{"compound": "CuInTe2", "space_group": "I-42d", "method": "r²SCAN0", "lattice constant a [Å]": 6.218, "lattice constant c [Å]": 12.459, "experiment": "a = 6.179, c = 12.36 Å (tetragonal)"}
{"compound": "half-Heusler HfCoSb", "method": "r²SCAN+rVV10", "lattice constant a [Å]": 6.009, "experiment": "a = 6.038 Å"}
{"compound": "L21 Ni₂HfAl", "method": "r²SCAN+D3", "lattice constant a [Å]": 6.014, "experiment": "a = 6.081 Å (Cu2MnAl type)"}
{"compound": "ZrCl₃", "space_group": "#193", "method": "HSEsol", "lattice constant a [Å]": 6.730, "lattice constant c [Å]": 6.037, "experiment": "a = 6.36 Å (β-TiCl3 type, X-ray diffraction)"}
{"compound": "C15 LuRh₂", "space_group": "#227", "method": "r²SCAN+rVV10", "lattice constant a [Å]": 7.387, "experiment": "a = 7.355 Å (diffraction)"}
{"compound": "Nb₂CAs MAX phase", "space_group": "#194", "method": "r²SCAN0", "lattice constant a [Å]": 3.322, "lattice constant c [Å]": 11.791, "experiment": "a = 3.322, c = 11.911 Å (293 K, powder XRD)"}
{"compound": "BaSrTi₂O₆", "space_group": "#225", "method": "r²SCAN+D3", "lattice constant a [Å]": 7.880}
{"compound": "ZnBr₂", "space_group": "#142", "method": "vdW-DF2", "lattice constant a [Å]": 11.658, "lattice constant c [Å]": 22.680, "experiment": "a = 11.434, c = 21.8 Å"}